{"compound": "Sn2MgSb2", "space_group": "P-3m1", "system": "nonmagnetic calculation", "method": "r2SCAN+rVV10", "formation energy per atom [eV per atom]": -0.14}
{"compound": "Ta2Zr3Nd", "space_group": "P4/nmm", "method": "r²SCAN", "mean atomic volume [Å³ per atom]": 23.3}
{"compound": "ReMgO3", "space_group": "P-1", "system": "nonmagnetic calculation", "method": "r2SCAN+U", "density [g/cc]": 8.19}
{"compound": "MoNb2O6", "space_group": "P63/mcm", "method": "r²SCAN", "formation energy per atom [eV per atom]": -2.33}
{"compound": "AgPtC", "space_group": "P-3m1", "method": "r²SCAN", "density [g/cc]": 12.69, "energy above the lowest-energy combination of other phases [meV/atom]": 368, "cohesive energy (E_coh) [eV per atom]": 5.07, "Fermi-level density of states [per eV per atom]": 0.16}
{"compound": "Mo2HfO6", "space_group": "P21", "method": "r²SCAN", "total magnetic moment per atom [Bohr magnetons per atom]": 0.00}
{"compound": "ScMnMg3N4", "space_group": "P2/c", "method": "r²SCAN", "highest magnetic moment on any atom [Bohr magnetons]": 2.83, "saturation magnetisation μ_0M_s [T]": 0.00, "magnetic energy difference ΔE = E_other − EFM (lowest-energy other order) [meV per magnetic atom]": -291}
{"compound": "TaRhZn", "space_group": "P-62m", "system": "no spin", "method": "r²SCAN", "formation energy per atom [eV per atom]": -0.40}
{"compound": "NiZnLa2S6", "space_group": "P21/c", "method": "r2SCAN+rVV10", "density [g/cc]": 4.86, "energy above the lowest-energy combination of other phases [meV/atom]": 91, "cohesive energy (E_coh) [eV per atom]": 4.87}
{"compound": "In2SiTe5", "space_group": "C2221", "method": "r2SCAN+rVV10", "density [g/cc]": 5.33, "energy above the lowest-energy combination of other phases [meV/atom]": 44, "cohesive energy (E_coh) [eV per atom]": 3.10}
{"compound": "Sc2CoCuO5", "space_group": "P3m1", "method": "r2SCAN+U+rVV10", "remark": "the magnetic order is undecided", "total magnetic moment per atom [Bohr magnetons per atom]": 0.00}
{"compound": "TaScLuLiO6", "space_group": "Pc", "method": "r²SCAN", "mean atomic volume [Å³ per atom]": 12.2}
{"compound": "Mo2TaN3", "space_group": "C2/m", "method": "r²SCAN", "mean atomic volume [Å³ per atom]": 11.4}
{"compound": "boron nitride (BN)", "space_group": "P63/mmc", "measured": "density 2.25 g/cm³ (layered, graphite-like); BN (hexagonal (layered), P63/mmc): smallest direct gap 6.42 eV (film, 300 K, photocurrent excitation spectroscopy)", "method": "HSE06+D3", "calculated minimum vertical gap between the valence and conduction bands [eV]": 5.51, "density [g/cc]": 2.17, "energy above the lowest-energy combination of other phases [meV/atom]": 41}
{"compound": "ZrY2GeTe6", "space_group": "C2/m", "method": "r2SCAN+rVV10", "mean atomic volume [Å³ per atom]": 32.4}
{"compound": "Bi2AgSbO6", "space_group": "R-3m", "method": "r2SCAN+rVV10", "total magnetic moment per atom [Bohr magnetons per atom]": 0.00}